| crystal | symmetry | system | theory | remark | result | experiment |
|---|---|---|---|---|---|---|
| TiS2 | I41/amd | Ce substituting for Ti, 1 in 8 | LC-ωPBE | doubtful | calculated max. energy gap near EF 4.931 eV; calculated highest occupied to lowest unoccupied eigenvalue gap 4.931 eV | undoped TiS2 (1T, P-3m1): band gap 0.17 eV |
| Al2GaIn4P7 | Imm2 | point defect Se_{P} (site 3 of 7), substitution level 1/14 | DFT (r2SCAN) | - | calculated max. energy gap near EF 1.448 eV; calculated highest occupied to lowest unoccupied eigenvalue gap 0.000 eV | - |
| CaInCl3 | Cmcm | - | DD-RSH-CAM | - | calculated max. energy gap near EF 5.299 eV; calculated highest occupied to lowest unoccupied eigenvalue gap 5.299 eV | - |
| B-V2O5 | - | point defect Se_{V}, substitution level 1/8 | PBE0 | - | calculated max. energy gap near EF 1.843 eV; calculated highest occupied to lowest unoccupied eigenvalue gap 1.843 eV; net spin magnetic moment per cell 1 Bohr magnetons; maximum atom-resolved spin moment 0.152 Bohr magnetons | undoped V2O5 (Pmmn): band gap 2.2 eV (indirect) |
| La3Si2N3O4 | I-4m2 | neutral point defect H_{i}, 48-atom host supercell | hybrid DFT (HSE06) | - | calculated max. energy gap near EF 1.927 eV; calculated highest occupied to lowest unoccupied eigenvalue gap 0.000 eV | - |
| ordered Ga0.75Al0.25N | R3m | neutral point defect Al_{Ga} (site 2 of 3), 32-atom host supercell | DFT (r2SCAN) | - | calculated max. energy gap near EF 2.760 eV; calculated highest occupied to lowest unoccupied eigenvalue gap 2.760 eV | Ga0.75Al0.25N (alloy, amorphous): optical gap 4.1 eV (film, from transmission cutoff near 300 nm, UV-visible transmission) |
| CrSrLiF6 | P312 | neutral point defect Cr_{i}, 27-atom host supercell | MS-B86bl | - | calculated max. energy gap near EF 0.821 eV; calculated highest occupied to lowest unoccupied eigenvalue gap 0.528 eV | - |
| wurtzite-stannite HgCu2GeS4 | Pmn2_1 | - | hybrid DFT (HSE06) | - | calculated max. energy gap near EF 1.228 eV; calculated highest occupied to lowest unoccupied eigenvalue gap 1.228 eV | band gap 1.6 eV (high-temperature orthorhombic) |
| RuSi4P4 | P1 | - | HISS | - | calculated max. energy gap near EF 2.596 eV; calculated highest occupied to lowest unoccupied eigenvalue gap 2.596 eV | band gap 1.9 eV (powder, diffuse reflectance) |
| ordered Mg0.125Zn0.875O | Cm | neutral point defect Vac_{Zn} (site 6 of 7), 32-atom host supercell | RS-DDH | doubtful: the moment doesn't fit the electron count, so bands are partly filled on this k-mesh | calculated max. energy gap near EF 1.522 eV; calculated highest occupied to lowest unoccupied eigenvalue gap 0.000 eV; net spin magnetic moment per cell 1 Bohr magnetons; maximum atom-resolved spin moment 0.493 Bohr magnetons | - |
| SnRhCuSe4 | Imma | - | r²SCAN+rVV10 | - | calculated max. energy gap near EF 0.410 eV; calculated highest occupied to lowest unoccupied eigenvalue gap 0.410 eV | - |
| ordered Cd0.625Zn0.375Se0.25Te0.75 | R3m | neutral point defect Vac_{Cd} (site 1 of 5), 48-atom host supercell | hybrid DFT (HSE06) | doubtful: the run may have ended in a false, metastable or unconverged electronic or spin state | calculated max. energy gap near EF 0.641 eV; calculated highest occupied to lowest unoccupied eigenvalue gap 0.000 eV; net spin magnetic moment per cell 0.000 Bohr magnetons; maximum atom-resolved spin moment 0.045 Bohr magnetons | - |
| Zr3GeO8 | I-42m | point defect Re_{Zr} (4-fold site), doped with 16.7% rhenium | DD-r²SCANH | - | calculated max. energy gap near EF 3.584 eV; calculated highest occupied to lowest unoccupied eigenvalue gap 3.584 eV; net spin magnetic moment per cell 3 Bohr magnetons | - |
| MoO3-II | P2_1/m | point defect Se_{Mo}, doped with 12.5% selenium | TASK | - | calculated max. energy gap near EF 2.432 eV; calculated highest occupied to lowest unoccupied eigenvalue gap 2.432 eV | undoped MoO3 (Pnma): band gap 2.9 eV (crystalline) |
| B1 AlN | - | point defect Zn_{Al}, substitution level 1/16 | DSH | - | calculated max. energy gap near EF 5.601 eV; calculated highest occupied to lowest unoccupied eigenvalue gap 0.000 eV; maximum atom-resolved spin moment 0.070 Bohr magnetons | undoped AlN (wurtzite, P63mc): band gap 6.2 eV (300 K, direct) |
| SnAlCuSe4 | Imma | neutral point defect Cu_{i}, 28-atom host supercell | hybrid DFT (HSE06) | - | calculated max. energy gap near EF 0.311 eV; calculated highest occupied to lowest unoccupied eigenvalue gap 0.000 eV | undoped SnAlCuSe4 (tetragonal): band gap 1.9 eV |
| AgSrO2 | C2/m | point defect Hg_{Ag} (10-fold site), substitution level 1/6 | DFT (PBEsol) | - | calculated max. energy gap near EF 0.400 eV; calculated highest occupied to lowest unoccupied eigenvalue gap 0.000 eV | - |
| β-Y2Si2O7 | - | point defect Cr_{Si}, doped with 25% chromium | DFT (PBEsol) | doubtful | calculated max. energy gap near EF 1.860 eV | - |
| BiSF | Pnma | Sn substituting for Bi, 1 in 8 | r²SCAN+D3(BJ)-ATM | - | calculated max. energy gap near EF 1.006 eV; calculated highest occupied to lowest unoccupied eigenvalue gap 0.254 eV | - |
| GaN | - | point defect Rh_{Ga}, substitution level 1/18 | DFT (r2SCAN) | - | calculated max. energy gap near EF 0.569 eV; calculated highest occupied to lowest unoccupied eigenvalue gap 0.000 eV | undoped GaN (P63mc): band gap 3.4 eV (bulk) |
| chalcopyrite GaAgTe2 | - | point defect Mo_{Ag}, substitution level 1/8 | hybrid DFT (HSE06) | - | calculated max. energy gap near EF 0.748 eV; calculated highest occupied to lowest unoccupied eigenvalue gap 0.000 eV | undoped GaAgTe2 (I-42d): band gap 1.36 eV |
| ZrGeO4 | I41/a | Cu substituting for Ge, 1 in 4 | MS-PBEl | - | calculated max. energy gap near EF 3.279 eV; calculated highest occupied to lowest unoccupied eigenvalue gap 0.421 eV | - |
| ordered VPtS1.5Se2.5 | P1 | - | hybrid DFT (HSE06) | - | calculated max. energy gap near EF 0.491 eV; calculated highest occupied to lowest unoccupied eigenvalue gap 0.491 eV; maximum atom-resolved spin moment 1.330 Bohr magnetons | - |
| orthorhombic GaAgS2 | - | point defect Sb_{S} (site 2 of 2), substitution level 1/16 | hybrid DFT (HSE06) | - | calculated max. energy gap near EF 1.003 eV; calculated highest occupied to lowest unoccupied eigenvalue gap 1.003 eV; net spin magnetic moment per cell 1 Bohr magnetons; maximum atom-resolved spin moment 0.279 Bohr magnetons | GaAgS2 (Pna21): band gap 2.7 eV (nanostructure, 295 K, optical absorption) |